First-principles data

We ran B3LYP on rock-salt cesium fluoride and found that its isotropic shear modulus is 9.95 GPa, its isotropic Young's modulus is 25.8 GPa, its isotropic Poisson's ratio is 0.297, its elastic constant C11 is 38.1 GPa, its elastic constant C12 is 12.7 GPa and its elastic constant C13 is 12.7 GPa. In the lab, it shows a shear modulus of 9.61 GPa (NaCl structure, polycrystal, 298 K, Voigt-Reuss-Hill average of single-crystal constants, from single-crystal elastic constants), a Young's modulus of 25.41 GPa (NaCl structure, polycrystal, 298 K, Voigt-Reuss-Hill average of single-crystal constants, from single-crystal elastic constants), a Poisson's ratio of 0.318 (Voigt-Reuss-Hill average of Haussühl's measured elastic constants), a C11 of 44.06 GPa (NaCl structure) and a C12 of 13.8 GPa (NaCl structure).

When InN (indium nitride) is calculated with RPBE, the elastic constant C33 is 194 GPa, the elastic constant C44 is 46.7 GPa and the elastic constant C66 is 53.0 GPa. Experiment gives InN (P63mc) a C33 of 265 GPa (film, grazing-incidence inelastic x-ray scattering), a C44 of 55 GPa (film, grazing-incidence inelastic x-ray scattering) and a C66 of 58 GPa (film, grazing-incidence inelastic x-ray scattering).

When body-centered cubic barium is calculated with DFT-LDA, the elastic constant C33 is 13.6 GPa, the elastic constant C44 is 12.0 GPa and the elastic constant C66 is 12.0 GPa. In experiments on it, the C44 is 9.5 GPa (300 K, inelastic neutron scattering).

We ran revPBE on CoSb3 (Im-3) and found that its isotropic shear modulus is 55.9 GPa, its isotropic Young's modulus is 136 GPa, its isotropic Poisson's ratio is 0.217, its elastic constant C11 is 173 GPa, its elastic constant C12 is 33.6 GPa and its elastic constant C13 is 33.6 GPa. When it is measured, the shear modulus is 61 GPa (skutterudite, 298 K, 99% dense), the Young's modulus is 148 GPa (ultrasound and nanoindentation) and the Poisson's ratio is 0.22.

We ran RPBE on monoclinic lithium carbonate and found that its theoretical band gap is 5.21 eV. In experiments on it, the optical gap is 7.5 eV (roughly, between 7.1 and 7.6 eV by the onset's assumed shape, at 295 K, by reflection electron energy loss spectroscopy).

We ran revPBE+D3 on BaSi2O5 (barium disilicate) (Pnma) and found that its theoretical band gap is 5.11 eV.

When Sr2SnSe5 (P21212) is calculated with r2SCAN meta-GGA, the theoretical band gap is 1.33 eV.

When antimonselite (antimony selenide) is calculated with r2SCANh, the theoretical least direct gap is 1.67 eV. In the lab, it shows a smallest direct gap of 1.17 eV (orthorhombic, 298 K).

We ran r2SCAN meta-GGA on Tl4Ta2S11 (P-1) and found that its formation energy is -0.68 eV per atom.

When LiV3O8 (P21/m) is calculated with PBE0 (remark: the highest polar mode's), the TO phonon at Γ is 1099 cm⁻¹.

When K2ReH9 (P-62m) is calculated with HSEsol, the theoretical least direct gap is 6.42 eV.

When Li(H2SeO3)(HSeO3) (lithium trihydrogen selenite) (Pc) is calculated with HSE06+D3, the theoretical band gap is 5.99 eV. When it is measured, the optical gap is 4.9 eV (single crystal, 293 K, optical absorption edge).

We ran G0W0 from r2SCAN on scheelite-type lead molybdate (structure from r2SCAN relaxation) and found that its theoretical band gap is 4.37 eV.

We ran AM05 on kagome Fe3Sn2 and found that its volume is 15.4 Å³ per atom.

We ran rVV10 on SrO2 (strontium peroxide) (I4/mmm) and found that its lattice constant a is 3.570 Å and its lattice constant c is 6.727 Å. In experiments on it, a = 5.03 Å (CaC2 type, larger face-centred tetragonal cell).

We ran HSEsol on Gd-211 (Gd211) and found that its lattice constant a is 12.174 Å, its lattice constant b is 5.660 Å and its lattice constant c is 7.160 Å. As measured, BaGd2CuO5 (Pnma) has a = 12.321, b = 5.724, c = 7.226 Å (diffraction, on the paper's own axes).